Formula  Space group  Case  Theory  Remark  Result  experimental value
(001)-oriented NaCl-type neptunium mononitride surface  -  slab thickness = 9.6 Å  PBEsol  -  magnetization M 1.56 μB per atom  -
(010)-oriented SrBiO2Br surface  P2_1/m, No. 11  slab thickness = 6.4 Å  LDA  doubtful: the cell's symmetry or starting geometry may have kept it from a lower structure  ionization potential (IP) 5.52 eV  -
Bi2O2Se (bismuth oxyselenide)  I4/mmm, No. 139  niobium incorporated on the bismuth sublattice, site fraction 1/10  SCAN0  doubtful: the moment doesn't fit the electron count, so bands are partly filled on this k-mesh  calculated largest spacing between adjacent energy levels near the Fermi level 0.482 eV; calculated occupied-unoccupied gap 0.000 eV; net spin magnetisation per cell 1.75 μB; max. atomic spin moment m_s 1.335 μB  -
ordered Hf3In0.5Al0.5  P4/mmm, No. 123  neutral aluminum antisite on the hafnium site (next to 4 Al and 8 Hf), pure-element reservoirs, 32-atom supercell  r2SCAN+SOC  doubtful: it includes the strain energy of another functional's geometry  formation energy -0.30 eV  -
(110)-oriented Ru5Pt4 surface  I4/mmm, No. 139  slab thickness = 11.5 Å  r2SCAN+SOC  doubtful: it includes the strain energy of another functional's geometry  surface formation energy 2.33 J m-2  -
GeCu2O4  Fddd, No. 70  tantalum incorporated on the germanium sublattice, site fraction 1/4  SCAN+rVV10  not the ground state  calculated largest spacing between adjacent energy levels near the Fermi level 0.863 eV; calculated occupied-unoccupied gap 0.000 eV  -
Ir2Pt  -  (010)-cut slab, approximately 12 Å thick, with Cu on the outermost Ir sites  PBEsol  -  vacuum work function 5.14 eV  -
AgInGa5  P4/mmm, No. 123  magnesium incorporated on the silver sublattice, site fraction 1/8  r2SCAN  doubtful  energy of substitution -0.51 eV  -
K2SnSeTe  P-1  neutral Sn-on-Se antisite, 30-atom cell, from the pure elements  PET-MAD-S 1.6 (machine-learned potential)  -  formation energy 3.55 eV  -
TiRh4Al5  P4/mmm  neutral Al vacancy (site 3 of 3), 40-atom cell, from the pure elements  PBEsol  -  formation energy 2.94 eV  -
(010)-oriented Ba3In2As4 surface  C2/m, No. 12  slab thickness = 8.8 Å  PBEsol  -  ionization potential (IP) 3.79 eV  -
Pt3S2Se2Te2  C2/m  neutral Pt interstitial, 27-atom cell  r2SCAN+rVV10  -  density of states N(E) averaged over approximately E_F ± 0.4 eV 0.262 states/eV per atom  -
Ag4Al3  I4mm, No. 107  lead incorporated on the aluminum sublattice (site 1 of 3), site fraction 1/15  mBEEF  doubtful: it includes the strain energy of another functional's geometry  energy of substitution 0.87 eV  -
In2AlPSb2  I-4m2  (100) surface, 6.6 Å film  PET-OMat-S (machine-learned potential)  -  surface formation energy 0.48 J m-2  -
Ruddlesden-Popper distrontium titanate  -  -  r2SCAN+D3(BJ)  -  calculated largest spacing between adjacent energy levels near the Fermi level 2.447 eV; calculated occupied-unoccupied gap 2.447 eV  band gap = 3.52 eV (powder, 295 K, diffuse reflectance)
ScHfZr2N4  P2/m, No. 10  neutral hafnium antisite on the scandium site, pure-element reservoirs, 32-atom supercell  r2SCAN  -  formation energy 0.76 eV  -
CuAl4  I4/mmm, No. 139  neutral hydrogen in an interstitial position, 25-atom host supercell  PBEsol  doubtful: the k-mesh, or the interpolation on it, may be too coarse  density of states N(E) averaged over approximately E_F ± 0.4 eV 0.315 states/eV per atom  -
In2S3 (diindium trisulfide)  -  ultrathin sheet  r2SCAN+D4  -  ionization potential (IP) 7.08 eV  -
(101)-oriented AgBiOSe surface  P4/nmm, No. 129  slab thickness = 3.7 Å  HSE06  -  calculated minimum vertical band gap 1.760 eV  -
CaZnIn  P31m, No. 157  gallium incorporated on the zinc sublattice, site fraction 1/9  HSE06  doubtful: it includes the strain energy of another functional's geometry  energy of substitution -0.32 eV  -
Ir4Pt2AlCo5  I4/mmm, No. 139  -  r2SCAN  doubtful  V/N 13.2 Å³/atom  -
Ca3MgIn12  P4/mmm, No. 123  neutral missing calcium atom (site 1 of 2), 32-atom host supercell  r2SCAN+SOC  -  density of states N(E) averaged over approximately E_F ± 0.4 eV 0.471 states/eV per atom  -
Rb2AgRhCl6  P-3m1, No. 164  -  PBEsol  -  lowest zone-centre optic mode frequency (negative when imaginary) 47.92 1/cm  -
BaSrPd2P2  P-3m1, No. 164  -  HSE06  doubtful: it includes the strain energy of another functional's geometry  enthalpy of formation -1.10 eV atom⁻¹  -
W3As5Br  Cm, No. 8  distant dopant pair  vdW-DF3-opt1  doubtful: it includes the strain energy of another functional's geometry  pair interaction energy (negative = attractive) -0.262 eV  -
Ba3Mg4La  P4/mmm  (110) surface, 11.7 Å film  PBEsol  -  surface formation energy 0.55 J m-2  -
(100)-oriented AuAg8 surface  I4/mmm, No. 139  slab thickness = 12.9 Å  r2SCAN  -  vacuum work function 4.13 eV  -
(001)-oriented LaZn2In surface  Pmma, No. 51  slab thickness = 7.7 Å  LDA  -  vacuum work function 3.75 eV  -
(11-20)-oriented Zr4C3P surface  R-3m, No. 166  slab thickness = 6.7 Å  r2SCAN  -  mean NN distance 2.226 angstrom; slab thickness between the outermost nuclei 5.984 angstrom; minimum interatomic distance 2.130 angstrom  -
Ba2VPO7  Cm, No. 8  neutral missing oxygen atom (site 1 of 5), 33-atom host supercell  HSE06  -  average outward displacement of the defect's nearest neighbors 0.296 angstrom; maximum host-atom displacement 0.314 angstrom  -
Au2In  Cmc2_1, No. 36  germanium incorporated on the indium sublattice, site fraction 1/12  LDA  doubtful: it includes the strain energy of another functional's geometry  energy of substitution 1.37 eV  -
BaZnSn2  C2/c, No. 15  gold incorporated on the zinc sublattice, site fraction 1/8  AM05  doubtful: it includes the strain energy of another functional's geometry  energy of substitution -0.54 eV  -